{"formula": "Y3RhIn2Al3", "sg": "#189", "xc": "PBEsol", "atomic volume [Å3/atom]": 21}
{"formula": "HfAuIn", "sg": "#216", "xc": "MS0", "atomic volume [Å3/atom]": 22}
{"formula": "Al2Sc3N5", "sg": "#12", "xc": "r²SCAN", "atomic volume [Å3/atom]": 10}
{"formula": "Ba2TlTaO6", "sg": "#225", "xc": "MACE-MPA-0+D3(BJ) (machine-learned potential)", "atomic volume [Å3/atom]": 15}
{"formula": "Ge2Sn4SiC", "sg": "#38", "xc": "r2SCAN+SOC", "atomic volume [Å3/atom]": 25}
{"formula": "Ca4GeTe5", "sg": "#79", "xc": "PET-OMAD-S (machine-learned potential)", "atomic volume [Å3/atom]": 30}
{"formula": "ZrCu2Zn", "sg": "#225", "xc": "HSE06", "atomic volume [Å3/atom]": 15, "expt.": "volume = 14.75 Å³/atom (diffraction)"}
{"formula": "CdCoS2", "sg": "P-4m2", "xc": "LDA", "remark": "not the ground state; doubtful: it relaxed to a cell whose proportions differ from the given one's by over 8%", "atomic volume [Å3/atom]": 19}
{"formula": "GaAlTeS", "sg": "#156", "xc": "r2SCAN+D3(BJ)", "atomic volume [Å3/atom]": 26}
{"formula": "Nb5Pd", "sg": "Cmmm", "case": "-1% biaxial strain in the (010) plane", "xc": "r2SCAN+D3(BJ)", "atomic volume [Å3/atom]": 17}
{"formula": "Heusler YAu2In", "sg": "Fm-3m", "xc": "PBEsol", "atomic volume [Å3/atom]": 20, "expt.": "volume = 20.58 Å³/atom (diffraction)"}
{"formula": "La2Cu2Sn", "sg": "#65", "xc": "HSE06", "atomic volume [Å3/atom]": 25}
{"formula": "FeAu5", "sg": "#65", "xc": "HSE06", "atomic volume [Å3/atom]": 17}
{"formula": "Ta3Cr", "sg": "#123", "xc": "SevenNet-l3i5 (machine-learned potential)", "atomic volume [Å3/atom]": 17}
{"formula": "Ba2PtZn", "sg": "#38", "xc": "HSE06", "atomic volume [Å3/atom]": 35}
{"formula": "PbSn2ZnS4", "sg": "Cm", "xc": "r2SCAN+rVV10+SOC", "atomic volume [Å3/atom]": 25}
{"formula": "PtCu3", "sg": "Pm-3m", "case": "at 3 GPa", "xc": "rMS-RPBEl", "atomic volume [Å3/atom]": 12}
{"formula": "BSe", "sg": "R-3m", "case": "+1% biaxial strain in the (0001) plane", "xc": "MACE-MPA-0+D3(BJ) (machine-learned potential)", "remark": "doubtful: it relaxed to a cell whose proportions differ from the given one's by over 8%", "atomic volume [Å3/atom]": 18}
{"formula": "davemaoite (calcium metasilicate)", "sg": "#221", "case": "biaxial ε∥ = +1.5%, (110) plane", "xc": "rigid-ion Morse (force field)", "atomic volume [Å3/atom]": 10, "expt.": "unstrained CaSiO3 (P-1): volume = 13.36 Å³/atom (diffraction)"}
{"formula": "chalcopyrite ZnSiAs2", "sg": "I-42d", "case": "at 1 GPa", "xc": "PBEsol+D3", "atomic volume [Å3/atom]": 21}
{"formula": "ZrRuFeSi", "sg": "F-43m", "xc": "SevenNet-0 (machine-learned potential)", "atomic volume [Å3/atom]": 14}
{"formula": "Sn3GeO8", "sg": "#71", "xc": "r²SCAN", "atomic volume [Å3/atom]": 11}
{"formula": "Ni2CuGa4", "sg": "I4/mmm", "xc": "r²SCAN", "atomic volume [Å3/atom]": 14}
{"formula": "copper aluminum disulfide", "sg": "#84", "xc": "optB88-vdW", "atomic volume [Å3/atom]": 23, "expt.": "CuAlS2 (I-42d): volume = 18.57 Å³/atom (diffraction)"}
{"formula": "In3Ga2As5", "sg": "#160", "xc": "r²SCAN", "atomic volume [Å3/atom]": 26}
{"formula": "MgLaNi2P2", "sg": "P-3m1", "xc": "PBEsol", "atomic volume [Å3/atom]": 16}
{"formula": "AgCuAl2S4", "sg": "#121", "xc": "r2SCAN+rVV10", "atomic volume [Å3/atom]": 19}
{"formula": "δ-TaNO", "case": "biaxial ε∥ = -1.5%, (001) plane", "xc": "MS0", "atomic volume [Å3/atom]": 13, "expt.": "unstrained TaNO (P21/c): volume = 10.66 Å³/atom (diffraction)"}
{"formula": "Mg2GeSiN4", "sg": "#82", "xc": "PBEsol", "atomic volume [Å3/atom]": 11}
{"formula": "AlGaN2", "sg": "R3m", "case": "+1.6% biaxial strain in the (0001) plane", "xc": "r²SCAN", "atomic volume [Å3/atom]": 11}
{"formula": "magnesium boron nitride", "sg": "#123", "xc": "r²SCAN", "atomic volume [Å3/atom]": 11, "expt.": "Mg3BN3 (P63/mmc): volume = 12.46 Å³/atom (diffraction)"}
{"formula": "Ru5Ge2Si3", "sg": "#123", "xc": "r²SCAN", "atomic volume [Å3/atom]": 13}